| Compound | Space group | Case | Functional | Remark | Result | lab value |
|---|---|---|---|---|---|---|
| AlZr₂Si | Amm2, orthorhombic | - | DFT-r2SCAN | - | formation energy -0.78 eV per atom | - |
| ZrSn4O10 | P-1 | - | DFT-r2SCAN | - | shear modulus 97 GPa; Young's modulus 252 GPa | - |
| NiCo₇Si₁₆ | Fm3̄m, cubic | - | DFT-r2SCAN | - | density 5.08 g/cm³; energy above competing phases -1 meV/atom; cohesive energy 5.10 eV/atom; states at Fermi level 0.31 per eV per atom | - |
| V₂TiRb₂O₈ | P4bm, tetragonal | - | DFT-r2SCAN | - | magnetic moment 0.00 μB per atom | - |
| beta-GeSe₂ | - | (001) surface plane | r2SCAN+D4 | - | ionization energy 6.05 eV | - |
| stannite SnHgCu₂Te₄ | - | - | DFT-r2SCAN | - | transmittance of daylight through a film 200 nm thick 0.00 %; plasmonic quality −ε1/ε2 at 555 nm 0.00; reflectance at 555 nm 33 %; contrast of the reflectance between polarisations at 555 nm 3 points | - |
| Pd₈Fe | I4/mmm, tetragonal | - | DFT-r2SCAN | - | largest atomic moment 3.60 μB; magnetisation 0.56 T; size of the spin polarisation at Fermi level 65 %; lead of parallel spins over the best other order 110 meV per magnetic atom | - |
| Ca2(CN2)F2 | P-3m1 | - | rev-vdW-DF2 | - | volume 14.1 Å³ per atom | - |
| CuK₄TeO₆ | P1̄, triclinic | - | r2SCAN+U | with a line 89% as strong at 361 cm⁻¹ | frequency of the strongest infrared line 416 cm⁻¹ | - |
| Sc₂Te₃ | R3̄c, rhombohedral | - | DFT-r2SCAN | - | volume 30.5 Å³ per atom | Sc2Te3 (Fddd): volume 29.41 Å³/atom (298 K, diffraction) |
| AlNdBaO₄ | I4mm, tetragonal | - | DFT-r2SCAN | 4f moments left out | magnetic moment 0.00 μB per atom | - |
| Sn₃GeO₈ | P3₂21, trigonal | - | DFT-r2SCAN | - | density 4.88 g/cm³; energy above competing phases 323 meV/atom; cohesive energy 4.57 eV/atom | - |
| K₂GeAs₂ | Ibam, orthorhombic | - | r2SCAN+rVV10 | - | bulk modulus 24 GPa | - |
| InAsSe | Pnma, orthorhombic | - | Boltzmann equation in r2SCAN+rVV10 | - | share of the lattice thermal conductivity that is tunnelling between modes at 300 K by the Boltzmann equation in r2SCAN 1.00 %; ratio of the best direction's lattice thermal conductivity to the worst's at 300 K by the Boltzmann equation in r2SCAN 11.78; lattice thermal conductivity in its worst direction at 300 K by the Boltzmann equation in r2SCAN 0.93 W/(m K); mean width of the phonons, as a share of their frequency, at 300 K by the Boltzmann equation in r2SCAN 1.40 %; mean lattice thermal conductivity in r2SCAN with dispersion forces at 300 K 5.3 W/(m K) | - |
| Al₃AgAs₂Te₂ | P4̄m2, tetragonal | - | HSEsol | - | formation energy -0.50 eV per atom | - |
| InRbTe₂ | I4/mcm, tetragonal | - | DFT-HSE06 | - | calculated least direct gap 2.19 eV; calculated band gap with spin-orbit coupling 1.63 eV | - |